Simulation summary

Compound	Symmetry	System	Theory	Remark	Result	experimental value
O vacancy with added H near the interface of amorphous HfO2 on monolayer WSe2	-	2.0 Å into the amorphous HfO2 from interface 1	HSE06+D3(BJ)	one site in one model; the defect moves or rebonds away from this site; includes a wider rearrangement of the stack; a lower structure may be missing; not checked against measurements	binding energy (positive if bound) relative to a free H atom (Fermi level at the CBM of monolayer WSe2) 3.47 eV	-
W substituting for Si at the (011) twin boundary in C54 TiSi2	-	substituting for Si 2.0 Å from the boundary plane, one solute atom per 1.13 nm², with a the shortest axis and c the longest	DFT-r2SCAN	not checked against measurements	segregation energy from a substitutional site in bulk TiSi2 (negative if bound) -0.07 eV	-
TiF4 + HI → TiF3I + HF (gas-phase protonolysis)	-	-	ωB97X-D3(BJ)	-	reaction entropy at 298 K and 1 bar 9.2 J/(mol K); zero-point contribution to the reaction enthalpy 6.4 kJ/mol	-
gas-phase ion-pair formation e⁻ + AcOnBu → CH3C(O)OCH2⁻ + nPr⁺ (rearranged) + e⁻	-	parent molecule: butyl acetate	PBE0-D3(BJ)//ωB97X-D3(BJ)	not checked against measurements	thermochemical threshold energy at 0 K 10.41 eV	-
reaction iPr-dad* → 2 CH3CH(CH3)NCH* on Al/Co-terminated CoAl(110)	-	iPr-dad: 1,4-diisopropyl-1,4-diazabutadiene	optB88-vdW//rev-vdW-DF2	the same calculation in rev-vdW-DF2 missed its lab check	activation barrier from the adsorbed reactant 0.36 eV; energy of the transition state relative to the gas-phase reactant -2.83 eV	-
interstitial O at the asymmetric 48.9° Σ51 (1 -4 0)/(-10 -2 7) grain boundary in bcc Mo	-	site ranked 23 of 121 from the most stable by a learned potential, 0.81 solute atoms per nm²	LAK + Landauer transport	the same calculation in r2SCAN missed its lab check on pure metals' clean boundaries	specific resistance added to the clean boundary's 0.030 fΩ m²; specific resistance 1.10 fΩ m²; mean electron reflection probability (incident from the (1 -4 0) grain) 57.2 %; mean electron reflection probability (incident from the (-10 -2 7) grain) 55.1 %; Landauer conductance per area 0.5122 ×10¹⁵ S/m²	-
cyclo[C(CH2CH3)(SiH2)CHCHCHCH] adsorbed on Si-terminated IrSi(011) (axes b < a < c)	-	-	RPBE//rev-vdW-DF2	the same calculation in rev-vdW-DF2 missed its lab check	formation energy (against CH4(g), SiH4(g) and H2(g)) 7.11 eV	-
a-SiBCN (8 at.% H, Si28B24N54C8H10 supercell)	-	reaction Si-C + H2O → Si-OH + H-C of one molecule with one Si-C bond, at one 1.82 Å bond picked for a low transition state, with the attacked Si bonded to 3 N and 1 C, and the leaving C to 1 B and 2 Si at angles of 106° and 133° to the bond, at the transition state	r2SCAN+rVV10	the glass is a bond-switching model; other bonds change too; the attacked bond doesn't fully break	imaginary wavenumber with the rest of the glass held still 1106 cm-1; distance from the attacked Si to the leaving C 1.89 Å; distance from the attacked Si to the molecule's O 2.17 Å; distance from the molecule's O to the transferred H 1.30 Å; distance from the leaving C to the transferred H 1.35 Å	-
B-Nb2O5	C2/c	interstitial Na	DFT-r2SCAN	a lower state may be missing	unpaired electrons (charge +1) 0.0; unpaired electrons (charge 0) 1	-
cubic AlAg2Li	Fm-3m, No. 225	-	DFT-PBEsol	-	lattice constant a 6.238 Å	a = 6.316 Å (diffraction)
reaction Rh(CH3C(O)CHC(CH2)O)(acac)2* → Rh(acac)2* + CH3C(O)CHC(CH2)O* on Rh(111)	-	acac: acetylacetonate	optB88-vdW//rev-vdW-DF2	the same calculation in rev-vdW-DF2 missed its lab check	activation barrier from the adsorbed reactant 0.92 eV	-
reaction SiCH3* → CH3* + Si* on Si-terminated MnP-type RhSi(011) (axes b < a < c)	-	-	rev-vdW-DF2	not checked against measurements	reaction energy (each species adsorbed separately) -0.21 eV	-
Al cluster with 3 atoms on a free-standing MoS2 single layer containing V_S at one in 16 top S sites	-	lowest form found, unreacted with the surface	rev-vdW-DF2	the same calculation in r2SCAN+rVV10 missed its lab check; a much lower form may have been missed; a cluster changed between flat and heaped in this method; the flat form isn't level	energy per atom relative to the bulk metal 0.56 eV; binding energy per atom against free atoms (positive if bound) 2.78 eV	-
1L H-MoSTe (Te-Mo-S, Te side down) on 1L MoSe2 in the AbA BaB configuration	-	sites lettered from the bottom, anions in capitals, strained to a common lattice	HSE06-D3(BJ) on r2SCAN+rVV10 geometries	not checked against measurements	electrostatic potential step (vacuum above minus below) -1495.0 mV	-
XeF2 adsorbed on Si0.5Ge0.5(100)-(2×1), with one H on each dimer atom	-	coverage 0.82 per nm², intact	ωB97M-V//r2SCAN+rVV10	not checked against measurements; one random arrangement of the alloy; at best metastable, as a reacted form is lower in r2SCAN+rVV10	adsorption energy (negative if bound) -0.36 eV	-
the (011) surface of monoclinic (P21/c) HfO2	-	with water at a chemical potential of -1.5 eV from a free molecule's energy at 0 K, lowest termination found	r2SCAN+rVV10	not checked against measurements	water coverage 5.4 H2O per nm²	-
amorphous Ga-Zn-O with Ga:Zn = 2:1	-	O atom (bonded to 2 Ga and 1 Zn; 3.74 Å from the defect) at an O vacancy holding one H (charge +1; as H on metal; the missing O was bonded to 3 Ga; nearest metals Ga at 1.8 Å, Ga at 2.0 Å, Ga at 2.3 Å, Ga at 3.3 Å and Zn at 3.4 Å)	HSE06 on r2SCAN geometries	such values missed their lab check; a learned potential made the glass; the sign means little, as η is near 1	quadrupole coupling C_Q of ¹⁷O -4.63 MHz	-
gaseous TiCpBr2	-	name: dibromo(cyclopentadienyl)titanium	B2GP-PLYP-D3(BJ)//ωB97X-D3(BJ)	not checked against measurements	vertical ionization energy 7.39 eV; adiabatic ionization energy 7.33 eV; vertical electron affinity 1.17 eV; adiabatic electron affinity 1.50 eV; anion vertical detachment energy 1.75 eV	-
O interstitial in amorphous InGaZnO4 (cooling rate 270 K/ps)	-	at a site where it rests at charge 0 as a peroxide ion, with O bonded to Ga at 1.84 Å, Zn at 2.01 Å, and O bonded to In at 2.13 Å	DFT-HSE06	a learned potential made the glass; not checked against measurements, and a related check on crystals missed; a single hole may be bound too weakly; one site in one model; a lower form of another sort isn't counted	transition level below conduction band (0/-1) 0.71 eV; transition level below conduction band (-1/-2) 1.28 eV; transition level above valence band (0/-1) 1.62 eV; transition level above valence band (-1/-2) 1.04 eV	-
gas-phase reaction e + TiF(OH)2 → Ti(OH)2 + F⁺ + 2e	-	-	r2SCAN-D4//ωB97X-D3(BJ)	not checked against measurements	thermochemical threshold energy at 0 K 23.99 eV	-
surface of dried amorphous SiO2, with exposed Si atoms under strain and 1.4 free OH per square nanometre	-	C atom (in C4H10Al; bonded to 3 H and C; one of 2 alike) of reacted AlEt3 (split into C4H10Al (on O) and C2H5 (on Si)), coverage 0.69 per nm²	r2SCAN ΔSCF on r2SCAN+rVV10 geometries	not checked against measurements; one small patch, and a learned potential made the glass; the surface is metastable, as it has a lower form; other products may be lower	core-level C 1s binding-energy shift (relative to C bonded to 3 H and C in gaseous AlEt3) -0.26 eV; initial-state part of the C 1s shift (relative to C bonded to 3 H and C in gaseous AlEt3) 0.41 eV; final-state (screening) part of the C 1s shift (relative to C bonded to 3 H and C in gaseous AlEt3) -0.67 eV	-
gas-phase dissociation tBuCHO → CH3C(CH2)(CH3)CHO + H	-	parent molecule: 2,2-dimethylpropanal	r2SCAN-D4//ωB97X-D3(BJ)	not checked against measurements	bond dissociation energy at 0 K 4.05 eV	-
pristine Cu(111)	-	reaction [C4H10N]* + HfCp(NMe2)3 → NMe2* + [C4H10N]Hf(C5H5)(NMe2)2 (HfCp(NMe2)3 = (cyclopentadienyl)tris(dimethylamido)hafnium) at a full inhibitor layer of butylamine (bound by BuNH2 → C4H10N* + ½ H2; 6.1 per nm²), 1.48 nm² cell, gas at 10 Pa	transition-state theory on rev-vdW-DF2//r2SCAN+rVV10	not checked against measurements; a surface atom is drawn up, over an unknown barrier; an inhibitor lifts off the surface, over an unknown barrier; from a constrained structure, not a true saddle; with estimated vibrations	Arrhenius activation energy of the reaction from the adsorbed state (250 °C) 2.71 eV; log10 of the rate constant of the reaction from the adsorbed state in s⁻¹ (250 °C) -13.3; log10 of the reaction probability per collision (250 °C) -29.5	-
diamond cubic Si	Fd-3m	Zn on Si's site next to a vacancy of Si, net spin 0 μB at charge 0 and 1 μB at charge -1	HISS	it has rearranged away from the named sites; such values missed their lab check	vertical emission energy if radiative (electron capture at charge 0) 0.52 eV; vertical photoionization energy (electron release from charge -1) 0.93 eV; vertical emission energy if radiative (hole capture at charge -1) 0.48 eV; vertical photoionization energy (hole release from charge 0) 0.90 eV	-